DFT results

Within r2SCAN+D3(BJ), monoclinic PNO2F6 in C2/m is found to have a calculated band gap of 4.14 eV.

cubic TiFe4Au in F-43m was studied in PBEsol (remark: doubtful), where its lowest optical phonon at the zone centre (negative if imaginary) equals 137.8 cm⁻¹.

tetragonal CuNi4Zn5 in P4/mmm was studied in MACE-MPA-0 (machine-learned potential), where its shear modulus (Hill average) equals 51.29 GPa, its Young's modulus (Hill average) equals 136.9 GPa, its elastic constant C11 equals 202.2 GPa, its elastic constant C12 equals 77.43 GPa, its elastic constant C13 equals 130.4 GPa and its elastic constant C33 equals 158.4 GPa.

Within HSE06, rhombohedral Lu3Sc3TaO12 in R3 is found to have an energy of mixing from Sc6TaO12 and Lu6TaO12 in the R-3 structure of 13.52 meV/atom.

rhombohedral Rb3MoO3F3 in R3 was studied in r2SCAN (remark: without LO-TO splitting), where its highest zone-center phonon frequency equals 904 cm⁻¹.

tetragonal Mg2CuAlSe4 in I-42m was studied in PBEsol+D3, where its calculated smallest direct gap equals 1.367 eV.

rhombohedral Ti2W3 in R-3m was studied in PBEsol+DMFT, where its largest lasting moment of a d shell in the paramagnet equals 0.189 μB, its largest instantaneous moment of a d shell equals 1.611 μB and its mass enhancement of the quasiparticles equals 1.112.

tetragonal IrAgCu2 in P4/mmm (5 GPa) was studied in PBEsol (remark: without LO-TO splitting), where its highest zone-center phonon frequency equals 245 cm⁻¹.

orthorhombic Au2HgGeS2Te2 in Fmm2 was studied in PBEsol (remark: without LO-TO splitting), where its highest zone-center phonon frequency equals 302 cm⁻¹.

Within r2SCAN, cubic ScNi4Au in F-43m (+3.6% strain applied along the [111] axis) is found to have a lattice constant a of 6.795 Å, a density of 10.11 g/cm³, a mean distance to the nearest neighbour of 2.511 Å, a shortest distance from Au to its first shell of neighbours of 2.780 Å, a longest distance from Au to its first shell of neighbours of 3.009 Å and a mean transverse strain of -0.939 %. When unstrained ScNi4Au (MgSnCu4 type, F-43m) is measured, a = 6.828 Å (X-ray powder diffraction).

Within PBEsol, monoclinic Mg2CdZnSe4 in Cm is found to have a hole mass (harmonic mean over directions) of 0.406 m_e, a shear modulus (Hill average) of 16.62 GPa, a Young's modulus (Hill average) of 45.03 GPa, a Poisson's ratio (Hill average) of 0.355 and a longitudinal speed of sound in a polycrystal of 4.102 km/s.

rhombohedral zinc metasilicate (ZnSiO3) in R3c was studied in RPA@r2SCAN, where its formation energy equals -2.35 eV per atom. As measured, ZnSiO3 (phase not stated) has a formation enthalpy of -294.6 kcal/mol (298 K).

Within r2SCAN+rVV10, hexagonal TaTiGe in P-62m (remark: doubtful: it includes the strain energy of another functional's geometry) is found to have a formation energy of -0.55 eV per atom.

Within PBEsol, cubic CdRhNiIn in F-43m is found to have a volume of 15.4 Å³ per atom.

Within r2SCAN, monoclinic Na2HfZr3N6 in Cm is found to have a mean electronic relative permittivity of 7.174 and a long-wavelength refractive index (mean over directions) of 2.679.

tetragonal Y2TeSe in P4mm (lattice parameters set to In2TeSe values) was studied in WC, where its calculated band gap equals 0.00 eV.

tetragonal magnesium germanium nitride (MgGeN2) in I-42d ((110) in-plane biaxial strain of -3.6%) was studied in LDA, where its energy relative to the unstrained cell equals 27.38 meV/atom and its mean in-plane stress, positive in tension equals -10.27 GPa.

Within LDA, low quartz (silicon(IV) oxide) (+0.5% strain applied along the [0001] axis) is found to have an energy relative to the unstrained cell of 0.001 meV/atom and a uniaxial stress, positive in tension of 0.497 GPa.

trigonal Hf2TaSe4Te2 in P3m1 (+1% strain applied along the [1-100] axis) was studied in vdW-DF-cx, where its density of states within about 0.2 eV of the Fermi level equals 0.380 states/eV per atom.

orthorhombic Ga2BSb3 in Imm2 was studied in optB88-vdW, where its volume equals 26.2 Å³ per atom.

Within HSE06, FrBiCl6 in R-3 is found to have a volume of 35.2 Å³ per atom.

orthorhombic InAlSe2 in Pnma was studied in PBEsol, where its lowest optical phonon at the zone centre (negative if imaginary) equals 25.97 cm⁻¹.

orthorhombic NaLi2F3 in Immm was studied in r2SCAN+SOC, where its calculated band gap equals 7.89 eV.

trigonal Be2HgZnTe4 in P3m1 was studied in PBEsol+U (remark: without LO-TO splitting), where its highest zone-center phonon frequency equals 481 cm⁻¹.

hexagonal NbMoRuC in P-6m2 was studied in PET-OMAD-S (machine-learned potential), where its formation energy equals -0.20 eV per atom.

Within PET-OMat-S (machine-learned potential), tetragonal lead diselenide (PbSe2) in P42/mnm is found to have a lowest optical phonon at the zone centre (negative if imaginary) of -54.64 cm⁻¹.

Within PBEsol+D3(BJ)+SOC, orthorhombic Cs2Li4BiSb in Pmm2 is found to have an elastic Debye temperature of 169.6 K.

Within PBEsol+SOC, tetragonal Lu5In in P4/mmm (lattice parameters set to Y5In values) is found to have a calculated band gap of 0.00 eV.

Within HSE06, Mg3NSb in Pm-3m (-0.8% biaxial strain in the (001) plane) is found to have a calculated smallest direct gap of 1.506 eV. Measurements on Mg3NSb (Pm-3m) find a smallest direct gap of 1.3 eV (film, 295 K, optical absorption onset).

Within r2SCAN+D3(BJ), orthorhombic Na2LiTlI4 in Cmmm is found to have a formation energy of -1.45 eV per atom.

SnSi3 in Cmcm (-2% biaxial strain in the (001) plane) was studied in AM05, where its calculated band gap equals 0.00 eV.

Within PET-MAD-S 1.6+D3(BJ) (machine-learned potential), BiSeBr in P63mc (+2.25% biaxial strain in the (0001) plane) is found to have a volume of 32.1 Å³ per atom.